DFT-PBEsol run on FeCoSi4 (#166), (11-20) slab, slab thickness = 7.6 Å (remark: doubtful) finished: specific surface energy = 1.88 J/m²
DFT (LDA) run on YSc2AlN4 (R3m), neutral Sc vacancy (site 2 of 2), 32-atom cell, from the pure elements finished: E_form = 10.33 eV
DFT-PBEsol run on ordered Hf0.25Zr0.75O2 (#121), neutral native zirconium interstitial, 24-atom supercell finished: calculated largest gap near EF = 2.338 eV, calculated HOMO-LUMO gap = 0.627 eV
revPBE run on 3R-MoS2 (R3m) finished: calculated E_gap = 0.79 eV
DFT-PBEsol run on β-Si3N4, (0001) slab, slab thickness = 7.3 Å (remark: doubtful: it includes the strain energy of another functional's geometry) finished: specific surface energy = 2.90 J/m² [experiment: Si3N4 (phase not stated): mean surface energy 1.8 J/m² (powder, clean, not oxidised)]
PET-OMat-S (machine-learned potential) run on Y2Sc2Si3 (#187) finished: lowest ω_opt(Γ) (< 0 if imaginary) = 56.34 cm-1
DFT-PBE run on alpha-Sn (Fd-3m), (001) surface, 10.0 Å film, hydrogen-capped finished: surface energy γ relative to the bulk crystal and gas-phase H2 = 0.649 J/m²
PBE+D3(BJ) run on InGa2AlAs4 (#160), neutral native gallium interstitial, 32-atom simulation cell, with respect to the elemental phases (remark: doubtful: it includes the strain energy of another functional's geometry) finished: E_form = 1.95 eV
DFT-PBE run on Ir2GaPb (#187), (11-20) slab, slab thickness = 5.9 Å finished: calculated E_gap = 0.00 eV
HSE06@PBE run on β-Sn3N4 (P63/m), (0001) surface, 6.9 Å film finished: ionization potential (IP) = 6.00 eV [experiment: Sn3N4 (Fd-3m): ionisation energy 5.9 eV (film)]
DFT-PBE run on Hf2Zr2Se3S5, sheet (remark: doubtful: it includes the strain energy of another functional's geometry) finished: enthalpy of formation = -1.49 eV atom⁻¹
PET-MAD-S 1.6 (machine-learned potential) run on CdHgS2 (R3m), (11-20) surface, 4.1 Å film finished: specific surface energy = 0.29 J/m²
WC run on CuPt-ordered GaAlAs2 (R3m), (11-20) surface, 6.1 Å film finished: E_vac − E_CBM = 4.81 eV
DFT (LDA) run on PaC2, (001) film, about 9 Å thick, with Si for the outermost C finished: vacuum work function = 5.18 eV
DFT-PBEsol run on In3P2Sb (#119) finished: mean atomic volume = 28.3 Å^3/atom
DFT (LDA) run on Na2S3 (#36) finished: enthalpy of formation = -0.81 eV atom⁻¹ [experiment: Na2S3 (phase not stated): formation enthalpy -0.8968 eV/atom (298 K)]
DFT-PBEsol run on ordered Ge0.25Si0.75 (#63), (110) slab, 19.0-Å-thick slab passivated with hydrogen finished: ionization potential (IP) = 4.57 eV
DFT-PBE run on ordered Zr0.5Ti0.5Si (#31), neutral vacant zirconium site, 32-atom simulation cell, with respect to the elemental phases finished: E_form = 3.85 eV
PET-OMat-S+D3(BJ) (machine-learned potential) run on ordered MoS1.25Se0.75 (#156), bismuth dopant on a molybdenum site (site 1 of 4), 1 out of 12 finished: energy of substitution = 5.22 eV
PBE+D3(BJ) run on TaMoSe4 (#187), neutral vacant selenium site (next to 3 Ta), 24-atom simulation cell, with respect to the elemental phases finished: E_form = 2.94 eV
DFT-r2SCAN run on MgO, copper dopant on a magnesium site, 1 out of 27 finished: lattice parameter a = 4.196 Å, doped-site bond distance d_avg, averaged over the 6 nearest neighbours = 2.126 Å, relative variation of the volume per atom = 0.110 %
DFT-PBEsol run on ordered MgAl0.5In0.5 (#10), neutral antisite aluminum on the magnesium sublattice (next to 4 Al, 2 In and 6 Mg), 32-atom supercell finished: avg. 1NN radial relaxation around the defect (+ outward, − inward) = -0.039 Å, largest host-atom relaxation distance = 0.079 Å
DFT-PBEsol run on IrRh4Al5 (#83), neutral vacant rhodium site, 30-atom supercell finished: avg. 1NN radial relaxation around the defect (+ outward, − inward) = -0.105 Å, largest host-atom relaxation distance = 0.111 Å
DFT-PBE run on GaAl2P3 (#156), (11-20) slab, slab thickness = 3.9 Å finished: specific surface energy = 0.66 J/m²